Computed values

1. Sc2Te3 (C2/c), at 6 GPa: DFT-r2SCAN (remark: without LO-TO splitting) ω<sub>max</sub>(Γ) 280 cm⁻¹
2. As1 Li1 Sr1 (P4/nmm), keeping the LiSrP lattice: DFT-r2SCAN average nearest-neighbour interatomic distance 2.791 angstrom, ⟨d⟩ from the As site to its 4 NNs 2.638 angstrom
3. Al1 Ca1 Mg1 Zn1 (F-43m), at 1.5 GPa: DFT (LDA) D(E) averaged from about 0.2 eV below to about 0.2 eV above E<sub>F</sub> 0.293 states/eV per atom, average v<sub>F</sub> 9.225 10⁵ m/s
4. rhombohedral Ni<sub>3</sub>C, biaxially strained by -1% in the (10-10) plane: SG4 D(E) averaged from about 0.2 eV below to about 0.2 eV above E<sub>F</sub> 0.645 states/eV per atom, elastic strain energy 1.569 meV atom⁻¹, mean biaxial stress (tension positive) -2.669 GPa
5. GaAlInB2N5 (Cm): DFT-r2SCAN (remark: doubtful: the cell and its end members may not have kept one structure) ΔE<sub>mix</sub> vs. Cm GaAl<sub>2</sub>B<sub>2</sub>N<sub>5</sub> and Cm GaIn<sub>2</sub>B<sub>2</sub>N<sub>5</sub> 38.47 meV atom⁻¹
6. Ta1 Te4 (P4/mcc), +1.6% [001] uniaxial strain: PET-OMAD-S (machine-learned potential) lowest ω<sub>opt</sub>(Γ) (< 0 if imaginary) 67.62 cm⁻¹
7. tetragonal SiS<sub>2</sub> (I-42d): SG4 V/N 22 Å3/atom [measured: volume 21.34 Å³/atom (diffraction)]
8. In1 O6 Sc1 Zn3 (R3m): DFT-r2SCAN static dielectric constant ε<sub>0</sub> 12
9. Mg6NPSb2 (Fm-3m), on the lattice of Mg6NPBi2: DFT-HSE06 average nearest-neighbour interatomic distance 2.399 angstrom, ⟨d⟩ from the Sb site to its 12 NNs 3.280 angstrom
10. Bi1 Cu2 In4 Sb1 Te4 (C222): r²SCAN+SOC V/N 33 Å3/atom
11. Cs2 Li2 O4 Sn1 (C2/m): SevenNet-l3i5+D3(BJ) (machine-learned potential) arithmetic mean of the Voigt and Reuss shear moduli 33.15 GPa, VRH Young's modulus 85.04 GPa, polycrystalline Poisson's ratio ν (Hill average) 0.282, aggregate compressional wave velocity V<sub>P</sub> 4.417 km/s, speed of sound (shear waves, polycrystal) 2.432 km/s, elastic-constant Debye temperature T<sub>D</sub> 325.6 K
12. Fe2 Hf1 Pd9 (P-3m1): DFT-HSE06 (remark: not the ground state) magnetic moment per atom 0.7 μB per atom
13. Ag4 Ga1 Y1 (F-43m): SevenNet-l3i5 (machine-learned potential) ΔH<sub>f</sub> -0.2 eV per atom
14. CrSn4 (Im-3m), on the lattice of CrAl4: DFT-HSE06 D(E) averaged from about 0.2 eV below to about 0.2 eV above E<sub>F</sub> 0.287 states/eV per atom, spin polarization near E<sub>F</sub> 4.09 %, largest atomic spin magnetic moment 2.339 μ_B
15. Fr2CuAgO4 (Amm2), +2% uniaxial strain along [100]: DD-r²SCANH calculated minimum direct band gap 4.076 eV
16. Mo1 Nb6 (C2/m): MACE-MPA-0 (machine-learned potential) (remark: without LO-TO splitting) ω<sub>max</sub>(Γ) 215 cm⁻¹
17. ordered Ga<sub>0.5</sub>Al<sub>0.5</sub>N (R-3m), at 16 GPa: DD-RSH-CAM calculated minimum direct band gap 5.499 eV
18. As4 Ga1 P1 Sb4 (R3m), keeping the In<sub>4</sub>GaPAs<sub>4</sub> lattice: DFT-PBEsol average nearest-neighbour interatomic distance 2.722 angstrom, ⟨d⟩ from the Sb site to its 4 NNs 2.787 angstrom
19. As2 B3 N1 (Cmc2<sub>1</sub>): PET-OMAD-S (machine-learned potential) V/N 11 Å3/atom
20. Si2 Ta3 Ti1 (Fmm2), biaxially strained by +1.5% in the (001) plane: TPSS D(E) averaged from about 0.2 eV below to about 0.2 eV above E<sub>F</sub> 0.616 states/eV per atom
21. RbKSe (F-43m): DFT-PBEsol lowest ω<sub>opt</sub>(Γ) (< 0 if imaginary) 96.74 cm⁻¹, one-third of the trace of the high-frequency dielectric tensor 3.388, average lattice thermal conductivity at 300 K 1.412 W/(m K), isotopically pure lattice thermal conductivity κ<sub>pure</sub> at 300 K, averaged over x, y and z 1.418 W/(m K), polarization-averaged long-wavelength refractive index 1.841, birefringence (n<sub>e</sub> − n<sub>o</sub>) 0.000
22. TiVW2N4 (Pmm2): DFT-PBEsol ΔH<sub>f</sub> -1.0 eV per atom
23. Sc2 Si3 (Imm2): optB88-vdW ΔH<sub>f</sub> -0.5 eV per atom
24. Cd2Sn3O8 (C2/m), at 6 GPa: DFT-PBEsol V/N 13 Å3/atom